Calculations on LiCu₂TaSeS₃ (space group Ima2) with HSE yield a density of 4.228 g cm⁻³, a ⟨d_NN⟩ of 2.349 Å, a cell parameter a of 8.002 Å, a lattice parameter b of 7.852 Å and a c of 12.25 Å. Calculations on CuScTe2 (space group I-42d) with r²SCAN yield a density of 4.962 g cm⁻³, a ⟨d_NN⟩ of 2.659 Å, a cell parameter a of 6.242 Å, a c of 12.49 Å and an average distance from the Sc site to its 4 nearest neighbors of 2.804 Å. Calculations on Zn₂SnSiW₂O₁₂ (space group P-3) with GGA-PBEsol yield a density of 7.494 g cm⁻³, a ⟨d_NN⟩ of 1.882 Å, a cell parameter a of 4.943 Å, a c of 8.766 Å and an average distance from the Si site to its 6 nearest neighbors of 1.803 Å. With r²SCAN, we obtain for La2Rh4CuBi3 (space group P-4m2) a density of 10.43 g cm⁻³, a ⟨d_NN⟩ of 2.786 Å, a cell parameter a of 4.440 Å, a c of 11.15 Å and an average distance from the Cu site to its 4 nearest neighbors of 2.639 Å. With r²SCAN, we obtain for the barium rhodium phosphide BaRh₂P₂ (space group I4/mmm) a density of 6.787 g cm⁻³, a ⟨d_NN⟩ of 2.553 Å, a cell parameter a of 3.939 Å, a c of 12.78 Å and an average distance from the P site to its 4 nearest neighbors of 2.345 Å. Experimentally, it has a = 3.931, c = 12.574 Å (ThCr2Si2-type tetragonal, single crystal, single-crystal X-ray diffraction). Calculations on the strontium calcium indium nitride SrCaInN (space group Cmcm) with r²SCAN yield a density of 4.365 g cm⁻³, a ⟨d_NN⟩ of 2.566 Å, a cell parameter a of 3.650 Å, a lattice parameter b of 21.53 Å, a c of 4.968 Å and an average distance from the In site to its 2 nearest neighbors of 2.901 Å. Calculations on intermetallic Mo₈Cr (space group I4/mmm) with r²SCAN yield a density of 9.951 g cm⁻³, a ⟨d_NN⟩ of 2.679 Å, a cell parameter a of 9.356 Å, a c of 3.125 Å and an average distance from the Mo site to its 14 nearest neighbors of 2.885 Å. With r²SCAN, we obtain for Ga₃AlNBi₃ (space group Pmm2) a density of 7.238 g cm⁻³, a ⟨d_NN⟩ of 2.483 Å, a cell parameter a of 3.381 Å, a lattice parameter b of 4.466 Å, a c of 13.32 Å and an average distance from the N site to its 4 nearest neighbors of 2.068 Å.